Computed values

Task: estimate the r2SCAN meta-GGA result for β-Nb2C (P-31m).
Answer: density of states N(E) averaged over approximately EF ± 0.4 eV 0.451 states/eV per atom and max. Γ phonon freq. (computed cell) 641.0 cm⁻¹

Q: What does DFT (PBEsol) give for Al3 C2 Hf6 N1 (C2/m, No. 12)?
A: The bulk modulus is 144 GPa.

Task: estimate the DFT (PBEsol) result for InAlTe2 (R-3m).
Answer: a 4.124 angstrom, lattice constant c 22.27 angstrom, crystal density 6.028 g/cm^3 and mean nearest-neighbour distance 2.933 angstrom

Task: estimate the PBEsol+DMFT result for Cu1 Nb1 Rh1 Ru1 (Pmmm, No. 47).
Answer: maximum dynamically screened moment of a d shell in the paramagnetic state 0.191 μB, largest instantaneous d-shell moment m_inst 1.704 μB and effective mass enhancement 1.183

Task: estimate the vdW-DF2 result for Ni1 Pd1 Zn2 (P4/mmm, No. 123).
Answer: average volume per atom 14.7 A^3/atom

Q: What does DFT (PBEsol) give for As1 Ba4 Br2 Cl3 (Imm2, No. 44)?
A: The CBM effective mass is 0.49 m0.

Task: estimate the optB88-vdW result for Ba1 Ge1 Mg4 Si2 (P4/mmm, No. 123).
Answer: average volume per atom 23.6 A^3/atom

Task: estimate the RS-DDH result for copper(II) metasilicate (Pmma, No. 51) (remark: not the ground state).
Answer: computed bandgap energy 4.67 eV
Experimentally, CuSiO3 (dehydrated dioptase, R-3) has a band gap of 3.52 eV (powder, 300 K, UV-VIS reflectance).